DFT results

CaMgSi (space group P63/mmc)
functional: r²SCAN
mean atomic volume: 23 Å³ per atom
lab value: CaMgSi (Pnma): volume = 22.93 Å³/atom (296 K, diffraction)

MgAl2GeN4 (space group Pc)
functional: r²SCAN
mean atomic volume: 11 Å³ per atom

LiCo2Ge (space group Fm-3m)
functional: r²SCAN
mean atomic volume: 11 Å³ per atom
lab value: volume = 11.41 Å³/atom (diffraction)

NaC2H (space group Pbcm)
functional: r2SCAN+rVV10
mean atomic volume: 12 Å³ per atom

La3ZnAlO7 (space group P63)
functional: r²SCAN
mean atomic volume: 14 Å³ per atom

TcZn3In8Sn4P16 (space group P-4m2)
functional: r²SCAN
mean atomic volume: 24 Å³ per atom

PaCo2Sn (space group Fm-3m)
functional: r²SCAN
mean atomic volume: 17 Å³ per atom

Fe4GaAl6 (space group I4mm)
functional: r²SCAN
mean atomic volume: 14 Å³ per atom